Calculated properties

| compound | space group | case | experiment | method | V/N [Å^3/atom] |
|---|---|---|---|---|---|
| Nb<sub>2</sub>InC MAX phase | P6<sub>3</sub>/mmc | - | - | PET-OMat-S (machine-learned potential) | 16.1 |
| half-Heusler HfNiSi | - | external pressure of 2 GPa | - | PET-OMat-S (machine-learned potential) | 15.8 |
| LiBSiO4 | I-4 | +0.8% biaxial strain in the (001) plane | unstrained LiBSiO4 (I-4): volume 9.29 Å³/atom (diffraction) | DFT (PBEsol) | 9.6 |
| β1-NiZn | P4/mmm | - | volume 12.19 Å³/atom (diffraction) | DFT (PBEsol) | 11.5 |
| rock-salt BaSe | Fm-3m | at 4 GPa | BaSe (Fm-3m) at ambient pressure: volume 35.94 Å³/atom (diffraction) | PW91 | 33.5 |
| Mo<sub>2</sub>CoNi | Pmmm | - | - | r2SCAN meta-GGA | 12.8 |
| ilmenite-type MgTiO<sub>3</sub> | - | - | volume 10.25 Å³/atom (diffraction) | DFT (PBE) | 10.5 |
| Ir2N | Fm-3m | - | - | DFT (PBE) | 12.9 |